Simulation summary

N12 gives KBaSb (P-62m) a cell volume per atom of 40.2 Å3/atom. Experiment gives VRh (P4/mmm) at ambient pressure a volume of 13.58 Å³/atom (diffraction). SCAN gives L10 VRh (under 12 GPa pressure) a cell volume per atom of 12.7 Å3/atom. When Ag6GeSO8 (I41/amd) is measured, the volume is 14.42 Å³/atom (diffraction). MACE-MPA-0 (machine-learned potential) predicts that Ag6GeSO8 (I4_1/amd) has a cell volume per atom of 14.7 Å3/atom. r2SCAN gives LaAuO2 (P2/c) a cell volume per atom of 18.2 Å3/atom. mBEEF gives Hf4MoN3 (P63/mmc) a cell volume per atom of 13.2 Å3/atom. r2SCAN predicts that Sn2O (P42/mnm) has a cell volume per atom of 21.7 Å3/atom. MACE-MPA-0 (machine-learned potential) predicts that Sr2Fe3O5 (Immm) has a cell volume per atom of 13.6 Å3/atom. r2SCAN gives Pb4Hg4S7Se (P3m1) a cell volume per atom of 30.9 Å3/atom.